When a neutral Se-site vacancy (V_Se) in Mo2S3Se (Pmn21, No. 31) (cell size N_atoms = 24) is calculated with DFT-LDA, the calculated largest energy gap near the Fermi level is 0.284 eV and the calculated E_gap (HOMO-LUMO) is 0.284 eV. Measurements on Mo2S3Se (alloy, P63/mmc) find an optical gap of 1.79 eV (1 layer, photoluminescence). When Si substituting for B (site 4 of 4) in B6P5N (Cm) (1 in 24) is calculated with DFT (r2SCAN), the calculated largest energy gap near the Fermi level is 1.327 eV and the calculated E_gap (HOMO-LUMO) is 0.000 eV. We ran PBE0 on a neutral Cd vacancy (site 3 of 4) in Cd4SSe2Te (Pm) (32-atom cell) and found that its calculated largest energy gap near the Fermi level is 1.303 eV, its calculated E_gap (HOMO-LUMO) is 0.792 eV and its highest spin moment of any atom is 0.001 μ_B. When a N-on-O substitution (N_O) (site 1 of 8) in ZnMgO2 (P3m1, No. 156) (1/24 substitution) is calculated with DFT (PBE) (remark: doubtful), the calculated largest energy gap near the Fermi level is 1.440 eV. In the lab, Mg0.5Zn0.5O (alloy) shows a band gap of 4.5 eV (film).